First-principles data

- rhombohedral Tl2O (R-3m, rhombohedral): BLYP (remark: it relaxed far from the starting structure) a-axis length 3.731 Å, c lattice constant 73.736 Å [experimental value: a = 3.516, c = 37.67 Å (trigonal)]
- tetragonal KAg2SbS4 (I-42m, tetragonal): r2SCAN+rVV10 cohesive energy 3.27 eV per atom
- zircon-type HoVO4: revPBE a-axis length 7.220 Å, c lattice constant 6.324 Å [experimental value: a = 7.122, c = 6.289 Å (tetragonal zircon type, 300 K, powder XRD)]
- MgO (Fm-3m): revPBE (remark: of the electrons alone, at long wavelengths) optical index n 1.80, linear birefringence 0.000 [experimental value: refractive index 1.74 (mean index)]
- carlinite (Tl2S): HSE06, corrected for spin-orbit coupling calculated lowest direct bandgap 1.50 eV [experimental value: band gap 1.12 eV (anti-CdI2-type superstructure, optical absorption)]
- trigonal Pd3P2S8 (P-3m1, trigonal): r2SCAN a-axis length 7.055 Å, c lattice constant 7.317 Å [experimental value: a = 6.836, c = 7.239 Å (trigonal, single crystal)]
- pyrite-type MnSe2 (Pa-3): BLYP average volume per atom 23.2 Å³/atom [experimental value: volume 22.02 Å³/atom (diffraction)]
- hexagonal YbAgGe (P-62m, hexagonal): r2SCAN+D4 average volume per atom 20.4 Å³/atom [experimental value: volume 19.81 Å³/atom (diffraction)]
- wurtzite CdSe (P63mc, hexagonal): PBE0 (remark: the highest polar mode's) zone-center transverse-optic mode frequency ω_TO 165 1/cm [experimental value: zone-centre TO phonon 166.5 cm⁻¹ (wurtzite, single crystal, A1)]
- rock salt EuTe (Fm-3m, cubic): BEEF-vdW (remark: the same as without the splitting, since it is a metal in BEEF-vdW) maximum Gamma-point phonon wavenumber with the LO-TO correction 97.9 1/cm [experimental value: EuTe (phase not stated): zone-centre LO phonon 145 cm⁻¹ (1.8 K, resonant Raman scattering)]
- delafossite AgInO2: MS2 average volume per atom 14.7 Å³/atom [experimental value: volume 14.63 Å³/atom (diffraction)]
- CuAu-I-type MnPt: revTPSS average volume per atom 14.1 Å³/atom [experimental value: volume 14.66 Å³/atom (diffraction)]
- α-KLuW2O8: r2SCAN+D3 a-axis length 10.569 Å, unit cell dimension b 10.206 Å, c lattice constant 7.459 Å, β angle 130.73 degrees [experimental value: a = 10.576, b = 10.214, c = 7.487 Å (single crystal, single-crystal X-ray diffraction, on the paper's own axes)]
- c-BP: PBE static ε_r 9.3 [experimental value: static permittivity 11 (cubic, 298 K)]
- antifluorite Be2B: BLYP average volume per atom 8.0 Å³/atom [experimental value: volume 8.49 Å³/atom (diffraction)]
- cubic Laves phase GdRh2: revPBE+D3 a-axis length 7.445 Å [experimental value: a = 7.47 Å (MgCu2 type, Rh-rich sample)]
- monoclinic Bi7O5F11 (C2, monoclinic): PBEsol formation energy from the elements -2.06 eV per atom
- NH4Cl phase III: optB86b-vdW a-axis length 3.813 Å
- Sr2CuO2Br2 (I4/mmm): HSE06 electronic dielectric constant 3.62
- orthorhombic Ba3Ho2P4S16 (Pbcn, orthorhombic): r2SCAN a-axis length 19.261 Å, unit cell dimension b 10.336 Å, c lattice constant 12.676 Å [experimental value: a = 19.088, b = 10.248, c = 12.565 Å (293 K, diffraction, on the paper's own axes)]
- geikielite (MgTiO3): vdW-DF3-opt2 second-order elastic constant C33 266 GPa, second-order elastic constant C44 81.0 GPa, second-order elastic constant C66 94.4 GPa
- zinc blende MgS: OFR2 formation energy from the elements -1.47 eV per atom [experimental value: MgS (Fm-3m): formation enthalpy -346 kJ/mol (298.15 K)]
- α-quartz-type GaAsO4: HSEsol orientation-averaged shear modulus G 23.0 GPa, E_iso 56.5 GPa, Poisson's ratio (polycrystalline average) 0.227, second-order elastic constant C11 52.5 GPa, second-order elastic constant C12 19.4 GPa, second-order elastic constant C13 21.1 GPa [experimental value: C11 59.32 GPa (single crystal, Brillouin spectroscopy), C12 21.1 GPa (single crystal, Brillouin spectroscopy)]
- L21 Pd2ZrIn: r2SCAN+D3 average volume per atom 17.5 Å³/atom
- cubic elpasolite Cs2KMnF6: PBEsol, Reuss's bound at 300 K, on the crystal relaxed again in that incompressibility 30 GPa
- wolframite-type MnWO4: r2SCAN formation energy from the elements -2.29 eV per atom [experimental value: formation enthalpy -1305 kJ/mol (monoclinic, 298 K)]
- ZnAl2O4 spinel: RPBE static ε_r 9.9 [experimental value: static permittivity 8.5 (ceramic, at 12.3 GHz)]
- NdFeO3 (Pnma): r2SCAN+D4 a-axis length 5.601 Å, unit cell dimension b 7.748 Å, c lattice constant 5.436 Å [experimental value: a = 3.87 Å (perovskite, cubic or pseudocubic cell, on the paper's own axes)]
- cubic Cs2AgBiCl6, at the r2SCAN+rVV10 geometry: an optimally tuned hybrid with spin-orbit coupling calculated energy band gap 3.35 eV [experimental value: band gap 2.77 eV (cubic double perovskite, powder, optical absorption)]
- rock salt CrN (Fm-3m, cubic): PBE+U maximum Gamma-point phonon wavenumber with the LO-TO correction 629 1/cm, zone-centre longitudinal optic mode frequency 629 1/cm
- B2 NiAl (Pm-3m): rVV10 formation energy from the elements -0.65 eV per atom [experimental value: formation enthalpy -118 kJ/mol, or -0.611 eV/atom]
- galena (PbS) (Fm-3m): optB86b-vdW incompressibility 58 GPa [experimental value: bulk modulus 52.9 GPa]